DFT results

PBE predicts that Na₇InO₄ (C2/m) has a volume of 20.7 Å3/atom.
PBEsol predicts that rock-salt NbC (Fm-3m) has a volume of 11.0 Å3/atom. Experiment gives NbC (Fm-3m) a volume of 11.16 Å³/atom (diffraction).
LDA gives TiHfSe₄ (Cmmm) (+4.5% uniaxial strain along [100]) a volume of 23.9 Å3/atom.
MACE-MPA-0 (machine-learned potential) gives AlIn2GaO6 (R3) (-3% biaxial strain in the (0001) plane) a volume of 10.8 Å3/atom.
rSCAN predicts that SnPbLa₂O₆ (R3̄) has a volume of 15.9 Å3/atom.
PBE+U gives Eu5Si2Bi2 (Cmce) a volume of 32.9 Å3/atom.
PET-OMAD-S (machine-learned potential) gives silica (P6₂22) a volume of 13.9 Å3/atom. Experimentally, SiO2 (P6222) has a volume of 13.23 Å³/atom (diffraction).
PBEsol gives double perovskite MoFeCa₂O₆ (remark: doubtful) a volume of 10.7 Å3/atom. Measurements on it find a volume of 11.52 Å³/atom (diffraction).
PBE+D3(BJ) predicts that H₄AlNF₄ (I4/mcm) has a volume of 8.3 Å3/atom. As measured, H4AlNF4 (P42/mbc) has a volume of 8.12 Å³/atom (diffraction).
PBEsol gives Sb₂TiAlO₆ (Pmm2) (at 2.5 GPa) a volume of 11.8 Å3/atom.
optB88-vdW gives ReWS₂Se₂ (P3m1) a volume of 19.6 Å3/atom.
PET-MAD-S 1.6 (machine-learned potential) gives Zn₃Rb₂GeAs₄ (C222) a volume of 24.8 Å3/atom.
PET-OMat-S (machine-learned potential) predicts that Sn₂Cu₃Sb₂ (Cm) has a volume of 20.7 Å3/atom.
r2SCAN gives SnCuAg₂ (P2₁/m) (-1.5% biaxial strain in the (010) plane) a volume of 17.1 Å3/atom.
SevenNet-l3i5+D3(BJ) (machine-learned potential) gives SnSi3O8 (Pmm2) a volume of 9.0 Å3/atom.
PBEsol gives orthorhombic chromium monoboride (+1% uniaxial strain along [010]) a volume of 8.2 Å3/atom. Experiment gives unstrained CrB (Cmcm) a volume of 8.50 Å³/atom (diffraction).